Computed values

rhombohedral Hf$_{2}$BBi (space group R-3m, rhombohedral)
functional: r2SCAN+rVV10
volumetric mass density: 12.49 g/cm3
energy above the convex hull of competing phases: 49 meV atom⁻¹
E$_{coh}$: 6.09 eV/atom
electronic density of states at the Fermi level N(E$_{F}$): 0.54 per eV per atom

HfAuGa (space group F-43m)
functional: r²SCAN
volumetric mass density: 12.32 g/cm3
energy above the convex hull of competing phases: -23 meV atom⁻¹
E$_{coh}$: 4.80 eV/atom

tetragonal BeSiAs$_{2}$ (space group P-4m2, tetragonal)
functional: DD-r2SCANH with spin-orbit coupling
difference between the lowest direct and fundamental band gaps (E$_{dir}$ − E$_{g}$) in DD-r2SCANH: 0.27 eV

orthorhombic Ru$_{2}$P (space group Pnma, orthorhombic)
functional: r²SCAN
average volume per atom: 13.1 Å3/atom
measured: volume 13.09 Å³/atom (diffraction)

rhombohedral Ca$_{5}$Ga$_{6}$Te$_{2}$ (space group R-3m, rhombohedral)
functional: r²SCAN
volumetric mass density: 4.35 g/cm3
E$_{coh}$: 3.43 eV/atom
electronic density of states at the Fermi level N(E$_{F}$): 0.284 per eV per atom

rhombohedral GeSbTe$_{2}$Cl (space group R3m, rhombohedral)
functional: r2SCAN+rVV10
calculated E$_{g}$: 0.37 eV

tetragonal InGa$_{5}$ (space group I-4m2, tetragonal)
functional: r²SCAN
volumetric mass density: 6.47 g/cm3
E$_{coh}$: 2.65 eV/atom
electronic density of states at the Fermi level N(E$_{F}$): 0.353 per eV per atom

tetragonal LaPtSi (space group I4$_{1}$md, tetragonal)
functional: phonons alone in r2SCAN, at 300 K
mean free path of conduction electrons at 300 K with the r2SCAN meta-GGA: 2.2 nm

Na3PO2S2 (space group Cmc21)
functional: r2SCAN+rVV10
magnetic moment: 0.00 Bohr magnetons per atom

gamma-TiH (space group P4$_{2}$/mmc, tetragonal)
functional: r²SCAN
charge-current spin polarization P$_{j}$ (majority spin positive): 0.0 %

cubic Laves phase MgZn$_{2}$
functional: r²SCAN
calculated E$_{g}$: 0.00 eV
measured: MgZn2 (phase not stated): band gap 0 eV (metallic, no gap)

TaWTe4 (space group Pm)
functional: vdW-DF-cx
ΔE$_{f}$: -0.19 eV/atom

tetragonal Ba$_{2}$Cd$_{2}$BiSb$_{3}$ (space group P-4m2, tetragonal)
functional: r2SCAN+rVV10
volumetric mass density: 6.90 g/cm3
E$_{coh}$: 3.01 eV/atom
electronic density of states at the Fermi level N(E$_{F}$): 0.094 per eV per atom

monoclinic LiUSiO$_{5}$ (space group Cc, monoclinic)
functional: PBEsol+U
remark: without LO-TO splitting
highest Γ-point phonon frequency: 967 cm^-1

C14 HfAl2 (space group P63/mmc)
functional: r²SCAN
average volume per atom: 17.1 Å3/atom

monoclinic TiO(SO$_{4}$) (space group Cc, monoclinic)
functional: r2SCAN+rVV10
ΔE$_{f}$: -2.25 eV/atom
measured: TiO(SO4) (phase not stated): formation enthalpy -2.4238 eV/atom (298 K)

dolomite-type BaTi(BO$_{3}$)$_{2}$ (space group R-3, rhombohedral)
functional: r²SCAN
electron band mass: 2.65 m_e

K5BiMoO4 (space group P-42m)
functional: r²SCAN
ΔE$_{f}$: -1.59 eV/atom

B2 Tc1 Ti2 (space group P4/mbm, no. 127)
functional: r²SCAN
average volume per atom: 11.1 Å3/atom

tetragonal LaNbO$_{4}$
functional: PBE0
calculated direct band gap: 6.70 eV
volumetric mass density: 5.80 g/cm3
measured: LaNbO4 (monoclinic fergusonite, C2/c): band gap 4.35 eV (powder, UV-vis diffuse reflectance); LaNbO4 (monoclinic, C2/c): density 5.906 g/cm³ (powder, X-ray density, XRD unit cell)

tetragonal Ta$_{2}$O$_{5}$ (space group I-4, tetragonal)
functional: r²SCAN
average volume per atom: 13.7 Å3/atom
measured: Ta2O5 (Pmmm): volume 12.73 Å³/atom (diffraction)

monoclinic TlErP$_{2}$Se$_{6}$ (space group P2$_{1}$, monoclinic)
functional: HSE
remark: 4f levels left out
calculated direct band gap: 2.33 eV

tetragonal PbBr$_{2}$ (space group I4$_{1}$/amd, tetragonal)
functional: r²SCAN
ΔE$_{f}$: -1.03 eV/atom
measured: PbBr2 (orthorhombic, Pnma): formation enthalpy -278.7 kJ/mol, or -0.9628 eV/atom (298 K)

Zr3Ga (space group Pm-3m)
functional: r²SCAN
average volume per atom: 20.5 Å3/atom